At the r²SCAN level, Zr<sub>3</sub>InC (No. 221) shows a volume of 19.1 Å³/atom.
According to r2SCAN+rVV10, Mg2CdAs2 (I-42d) has a volume of 24.4 Å³/atom.
At the r²SCAN level, ScSBr (No. 131) shows a volume of 25.4 Å³/atom.
At the r2SCAN+rVV10 level, GeBr<sub>2</sub> (germanium dibromide) (No. 147) shows a volume of 30.1 Å³/atom. As measured, GeBr2 (P21/c) has a volume of 30.49 Å³/atom (diffraction).
According to r2SCAN+rVV10, CsK2As7P4 (P-1) has a volume of 29.8 Å³/atom.
At the r²SCAN level, Ni<sub>3</sub>GaAl<sub>3</sub>Si<sub>2</sub> (No. 119) shows a volume of 14.1 Å³/atom.
According to r2SCAN+rVV10, LaBi3 (Pm-3m) has a volume of 30.8 Å³/atom.
At the r2SCAN+rVV10 level, SbF<sub>3</sub> (antimony trifluoride) (No. 40) shows a volume of 15.5 Å³/atom. In experiments on it, the volume is 16.76 Å³/atom (diffraction).
At the r²SCAN level, PbWO<sub>4</sub> (PWO) (No. 141) shows a volume of 17.3 Å³/atom. As measured, PbWO4 (I41/a) has a volume of 14.81 Å³/atom (290 K, diffraction).
According to r2SCAN+rVV10, SrSbO<sub>2</sub>Cl (No. 63) has a volume of 18.4 Å³/atom.
According to r²SCAN, NaAuTe (No. 63) has a volume of 29.6 Å³/atom. Measurements on NaAuTe (P63/mmc) find a volume of 25.54 Å³/atom (diffraction).
According to r2SCAN+U, RbLiO (Pnma) has a volume of 16.9 Å³/atom. As measured, it has a volume of 17.11 Å³/atom (diffraction).
At the r²SCAN level, LiMgF<sub>3</sub> (No. 63) shows a volume of 9.7 Å³/atom.
At the r²SCAN level, ThAuIn (No. 189) shows a volume of 24.6 Å³/atom.
According to r2SCAN+rVV10, PdTlPb<sub>2</sub>I (No. 123) has a volume of 31.4 Å³/atom.
At the r²SCAN level, V<sub>3</sub>Ga<sub>2</sub>Al<sub>7</sub> (No. 69) shows a volume of 14.4 Å³/atom.
According to r²SCAN, TaNbC<sub>2</sub> (No. 194) has a volume of 11.1 Å³/atom.
According to r²SCAN, Hf<sub>3</sub>HgB<sub>4</sub> (No. 166) has a volume of 12.7 Å³/atom.
According to optB86b-vdW, BaCO<sub>3</sub> (barium carbonate) (No. 160) has a volume of 14.6 Å³/atom. Experimentally, BaCO3 (Pnma) has a volume of 15.19 Å³/atom (diffraction).
According to r²SCAN, CaO<sub>2</sub> (calcium peroxide) (No. 205) has a volume of 13.2 Å³/atom.
At the r²SCAN level, Rb2Bi2O5 (Pbam) shows a volume of 18.5 Å³/atom.
According to r²SCAN, TlReO4 (P21) has a volume of 19.1 Å³/atom. When TlReO4 (P21/c) is measured, the volume is 18.22 Å³/atom (diffraction).
According to r²SCAN, Ca<sub>4</sub>SmO(BO<sub>3</sub>)<sub>3</sub> (samarium calcium oxyborate) (No. 8) has a volume of 12.6 Å³/atom. Measurements on it find a volume of 12.70 Å³/atom (diffraction).
According to r2SCAN+rVV10, Tl<sub>2</sub>MgHfS<sub>4</sub> (No. 15) has a volume of 22.8 Å³/atom.